Calculated properties

compound & space group & case & experiment & method & remark & result \\
\hline
ZnMg$_{4}$HgS$_{4}$Se$_{2}$ & Cm & S-site Bi (Bi$_\text{S}$) (site 1 of 4), substitution level 1/8 & - & SevenNet-0 (machine-learned potential) & - & ΔE$_{sub}$ 2.5 eV \\
ZrSSe & P-6m2 & - & - & GFN1-xTB (tight binding) & doubtful: it relaxed to a cell whose proportions differ from the given one's by over 8% & density of electronic states g(E) within roughly 0.4 eV on either side of the Fermi level 0.599 states/eV per atom \\
Al$_{5}$Ta$_{3}$ & P4/mmm & neutral missing Al atom (V$_\text{Al}$) (next to 8 Al and 4 Ta), 32-atom simulation cell & - & optB88-vdW & - & density of electronic states g(E) within roughly 0.4 eV on either side of the Fermi level 0.397 states/eV per atom \\
spinel Ga$_{2}$ZnO$_{4}$ & Fd$\bar{3}$m & neutral missing Ga atom (V$_\text{Ga}$), 28-atom simulation cell & - & PBEsol & - & total spin magnetic moment of the cell 3 Bohr magnetons; largest single-site spin moment (m$_{max}$) 0.378 Bohr magnetons \\
GaS & R$\bar{3}$m & neutral Cu interstitial (Cu$_\text{i}$), 28-atom simulation cell & GaS (3-layer polytype, R-3m): band gap = 2.55 eV (film, room-temperature photoluminescence) & LDA & - & computed largest gap near E$_{F}$ 0.954 eV; computed HOMO-LUMO gap 0.000 eV \\
ordered W$_{0.5}$Mo$_{0.5}$Te$_{2}$ & Cm & nanosheet, 2L & - & HSE06@PBE & doubtful & ionization potential 4.9 eV \\
ordered Sn$_{0.25}$Ge$_{0.125}$Si$_{0.625}$ & Pm & neutral Cu interstitial (Cu$_\text{i}$), 32-atom simulation cell & - & LDA & - & greatest distance moved by any host atom 0.069 Å \\
α-NaFeO2-type BiKS$_{2}$ & - & (11$\bar{2}$0) facet, 12.3 Å slab & - & PBEsol & - & CBM depth below vacuum 2.7 eV \\
ordered Sn$_{0.25}$Si$_{0.25}$Ge$_{0.5}$ & Pmn2$_{1}$ & neutral Ge antisite on the Si site (Ge$_\text{Si}$), 32-atom supercell, referenced to the pure elements & - & MACE-MPA-0 (machine-learned potential) & - & ΔE$_{f}$ -0.1 eV \\
chalcopyrite SnMgAs$_{2}$ & - & (110) facet, 6.5 Å slab & - & r2SCAN & - & mean nearest-neighbour distance 2.577 Å; extent of the slab's atomic coordinates along the surface normal 4.911 Å; smallest interatomic separation 2.493 Å \\
LaB$_{4}$C$_{2}$ & Amm2 & neutral missing C atom (V$_\text{C}$), 28-atom supercell, referenced to the pure elements & - & PET-MAD-S 1.6 (machine-learned potential) & - & ΔE$_{f}$ 0.5 eV \\
TaScBa$_{2}$O$_{6}$ & P4/mmm & neutral missing Ba atom (V$_\text{Ba}$), 30-atom simulation cell & - & r2SCAN & - & total spin magnetic moment of the cell 2 Bohr magnetons; largest single-site spin moment (m$_{max}$) 0.322 Bohr magnetons \\
Ni$_{2}$LuB$_{2}$C & I4/mmm & (100) facet, 5.2 Å slab & - & r2SCAN & - & vacuum work function 4.2 eV \\
ordered AlP$_{0.25}$As$_{0.75}$ & Amm2 & neutral P antisite on the As site (P$_\text{As}$) (site 2 of 2), 64-atom supercell, referenced to the pure elements & - & PET-OMat-S (machine-learned potential) & - & ΔE$_{f}$ -0.3 eV \\
C15 Mo$_{2}$Zr & Fd$\bar{3}$m & neutral missing Zr atom (V$_\text{Zr}$), 24-atom simulation cell & - & LDA & - & density of electronic states g(E) within roughly 0.4 eV on either side of the Fermi level 0.869 states/eV per atom \\
Ir$_{3}$RuO$_{8}$ & C2/m & O-site N (N$_\text{O}$) (site 3 of 3), x_N = 6.25% & - & r2SCAN & - & density of electronic states g(E) within roughly 0.4 eV on either side of the Fermi level 0.441 states/eV per atom \\
FeCrB$_{2}$ & Pmc2$_{1}$ & (010) facet, 4.1 Å slab & - & PBEsol & doubtful & mean nearest-neighbour distance 1.853 Å; extent of the slab's atomic coordinates along the surface normal 2.920 Å; smallest interatomic separation 1.646 Å \\
ordered YSc$_{3}$Al$_{0.5}$In$_{0.5}$N$_{5}$ & Pm & - & - & HSE03 & - & computed electronic band gap 1.1 eV \\
MoNbN$_{2}$ & P$\bar{6}$m2 & (11$\bar{2}$0) facet, 8.8 Å slab & - & PBEsol & - & density of electronic states g(E) within roughly 0.2 eV on either side of the Fermi level 0.379 states/eV per atom \\
Mg$_{2}$Si & - & slab model of the (111) surface, thickness ≈ 15 Å, Pb substituted for the outermost Mg & - & AM05 & - & computed electronic band gap 0.0 eV \\
2H-AlN & - & (11$\bar{2}$0) facet, 9.4 Å slab & - & PET-OMat-S+D3(BJ) (machine-learned potential) & - & surface energy 2.7 J m-2 \\
WHfC & P3m1 & (11$\bar{2}$0) facet, 4.6 Å slab & - & PBEsol & - & computed electronic band gap 0.0 eV \\
BiLa$_{2}$O$_{2}$ & I4/mmm & (101) facet, 11.6 Å slab & - & PBEsol & - & density of electronic states g(E) within roughly 0.2 eV on either side of the Fermi level 0.126 states/eV per atom \\
pyrite-type PtSb$_{2}$ & Pa$\bar{3}$ & - & - & r2SCAN+D3(BJ)-ATM & - & density of electronic states g(E) within roughly 0.4 eV on either side of the Fermi level 0.136 states/eV per atom \\
ordered Bi$_{3}$SbSe$_{5.5}$S$_{0.5}$ & - & nanosheet & - & HSE06@PBE & - & computed electronic band gap 1.2 eV \\
PaSO & F$\bar{4}$3m & (110) facet, 10.5 Å slab & - & PBEsol & - & surface energy -0.7 J m-2 \\
thortveitite-type In2Ge2O7 & C2/m & Pb substituting for In, 1 in 6 & - & LDA & doubtful: the moment doesn't fit the electron count, so bands are partly filled on this k-mesh & total spin magnetic moment of the cell 0.798 Bohr magnetons; largest single-site spin moment (m$_{max}$) 0.164 Bohr magnetons \\
ordered Na$_{0.75}$Li$_{0.25}$Cl & P$\bar{4}$3m & - & - & PET-OMat-S (machine-learned potential) & - & volume 28 Å³ per atom \\
Hf2Se3S & Cm & sheet, 3 layers & - & PET-OMat-S+D3(BJ) (machine-learned potential) & - & cleavage energy E$_{cl}$ 0.4 J m-2 \\
ordered GaSe$_{0.75}$S$_{0.25}$ & P3m1 & Ga-site Zn (Zn$_\text{Ga}$) (site 3 of 4), substitution level 1/16 & - & HSEsol & doubtful & total spin magnetic moment of the cell 0.500 Bohr magnetons; largest single-site spin moment (m$_{max}$) 0.069 Bohr magnetons \\
SiGe & Imm2 & neutral Si-on-Ge antisite (site 4 of 5), 50-atom cell, Ge-rich & - & PBE & - & ΔE$_{f}$ -0.1 eV \\
VTa$_{2}$C$_{3}$ & I4/mmm & - & - & PBEsol & - & elastic tensor component C$_{33}$ 666.8 GPa; elastic tensor component C$_{44}$ 176.2 GPa \\